VMn₃Se₆ [No. 148], ε_biax = +0.8% in the (0001) plane | r2SCAN | lattice constant a: 6.494 Å | unit cell dimension c: 17.34 Å | ρ: 5.423 g/cc | average distance from each atom to its closest neighbor: 2.558 Å | minimum first-shell coordination distance d_min of Se: 2.552 Å | distance from Se to its farthest first-shell neighbor: 2.637 Å
C₄H₆N₄O₃Se₂ [No. 2], under an applied pressure of 2 GPa | HSE06+D3 | lattice constant a: 5.277 Å | unit-cell edge length b: 8.678 Å | unit cell dimension c: 9.172 Å | ρ: 2.680 g/cc | average distance from each atom to its closest neighbor: 1.257 Å | minimum first-shell coordination distance d_min of O: 1.236 Å
Ga₂Al₂N₃P [No. 160], ε_biax = +1% in the (0001) plane | r2SCAN | lattice constant a: 3.314 Å | unit cell dimension c: 32.88 Å | ρ: 4.243 g/cc | average distance from each atom to its closest neighbor: 1.984 Å | minimum first-shell coordination distance d_min of N: 1.891 Å | distance from N to its farthest first-shell neighbor: 2.009 Å
C₁₀H₄F₂O₂S [No. 62] | HSE06+D3 | lattice constant a: 19.96 Å | unit-cell edge length b: 11.48 Å | ρ: 1.735 g/cc | average distance from each atom to its closest neighbor: 1.258 Å [expt.: a = 19.837 Å (single crystal, 120 K, single-crystal X-ray diffraction, on the paper's own axes)]